Computed values

When ordered Mg0.4Zn0.6S0.4Te0.6 in R3m is calculated with HSE, the theoretical smallest direct gap is 1.593 eV.
When RbLi2SbBr6 in R-3 (+0.8% biaxial strain parallel to (0001)) is calculated with MS2, the theoretical smallest direct gap is 3.166 eV.
We ran HSE on Cd2TiSe2S2 in Fmm2 and found that its theoretical smallest direct gap is 2.614 eV.
When BaGaAlTe4 in P4/nbm is calculated with LDA+SOC, the theoretical smallest direct gap is 0.707 eV.
We ran LAK on Sc2PbSnO6 in R3 and found that its theoretical smallest direct gap is 3.022 eV.
When Mg3Zn3S2Se4 in Cm is calculated with HSE12s, the theoretical smallest direct gap is 3.194 eV.
When B3P2Sb in Imm2 (uniaxial strain ε = +2.4% along [100]) is calculated with HSE, the theoretical smallest direct gap is 1.503 eV.
When Pb4GeS3Se2 in I4mm is calculated with DD-r2SCANH, the theoretical smallest direct gap is 1.083 eV.
When Sr3Bi2O8 in R-3m (on the lattice of Sr3V2O8) is calculated with r²SCAN, the theoretical smallest direct gap is 1.845 eV.
We ran r²SCAN on SrHgF4 in P4/mmm (constrained to the CaHgF4 lattice) and found that its theoretical smallest direct gap is 3.128 eV.
We ran HSE06+D3(BJ) on Mo3S2SeTe3 in Cm (under 6 GPa) and found that its theoretical smallest direct gap is 1.147 eV.
We ran GGA-PBEsol on B3 BeSe (+1.5% biaxial strain parallel to (001)) and found that its theoretical smallest direct gap is 4.043 eV. In experiments on unstrained BeSe (zincblende, F-43m), the smallest direct gap is 5.5 eV (direct gap at zone centre).
We ran HSE on KMgZnBO3Br2 in R3 and found that its theoretical smallest direct gap is 5.560 eV.
We ran HSE on Cs3Au2Br in Immm and found that its theoretical smallest direct gap is 3.268 eV.
When RbO2Cl in Cmcm (applied [001]–[100] shear of +1.8%) is calculated with r²SCAN, the theoretical smallest direct gap is 3.424 eV.
We ran evGW0@r2SCAN on InGa2BP4 in R3m and found that its theoretical smallest direct gap is 0.968 eV.
We ran rVV10 on Al2PbBr6 in R3 (on the lattice of Ga2PbBr6) and found that its theoretical smallest direct gap is 2.333 eV.
When ordered Rb0.5K0.5Au2P in I-4 is calculated with GW (G0W0 from r2SCAN), the theoretical smallest direct gap is 0.954 eV.
When ordered InSe0.75S0.25 in R3m is calculated with r²SCAN, the theoretical smallest direct gap is 0.913 eV.
We ran DD-r2SCANH on ordered Cs2Se0.5Te0.5 in P4/mmm and found that its theoretical smallest direct gap is 3.501 eV.
When ordered Sc0.5Ga0.25Al0.25N in P2/m (ε = +2% along [100], all other strain components zero) is calculated with GW (G0W0 from r2SCAN), the theoretical smallest direct gap is 2.424 eV.
When YClBr2 in C2/m (+2.25% biaxial strain parallel to (001)) is calculated with DD-r2SCANH, the theoretical smallest direct gap is 7.188 eV.
We ran HSE on KTe in Pbam (-0.8% biaxial strain parallel to (001)) and found that its theoretical smallest direct gap is 1.625 eV.
We ran CAM-B3LYP on C in Fd-3m (+2.4% biaxial strain in the (110) plane) and found that its theoretical smallest direct gap is 9.499 eV, its energy relative to the unstrained cell is 24.88 meV/atom and its mean in-plane stress, positive in tension is 28.71 GPa. In experiments on unstrained C (Fd-3m), the smallest direct gap is 7.3 eV (ultraviolet reflectance with Kramers-Kronig analysis).